* ScHf₃Ta₂ (space group P6̄2m, no. 189): rMS-RPBEl formation energy 0.16 eV/atom
* Hf₂SnSb₃ (space group P4̄m2, no. 115): TPSS calculated band gap 0.00 eV
* Pb4SnTe5 (space group Immm): GGA-PBEsol formation energy -0.36 eV/atom
* SiS2 (space group Pna21), -0.75% biaxial strain in the (001) plane: PET-OMAD-S (machine-learned potential) volume 21.3 Å³/atom [measured: unstrained SiS2 (I-42d): volume 21.34 Å³/atom (diffraction)]
* Cd₃Zn₂Se₄Te (space group Imm2, no. 44): Stillinger-Weber (force field) volume 26.7 Å³/atom
* Sc₂ZrN₃ (space group P3̄m1, no. 164): GGA-PBEsol bulk modulus 231 GPa
* Ba₂SrRuS₆ (space group I4/m, no. 87): SevenNet-l3i5 (machine-learned potential) lowest optical phonon at the zone centre (negative if imaginary) -44.55 cm⁻¹
* Li2O (space group Fm-3m), -1% uniaxial strain along [001]: GGA-PBEsol volume 8.0 Å³/atom [measured: unstrained Li2O (Fm-3m): volume 8.19 Å³/atom (diffraction)]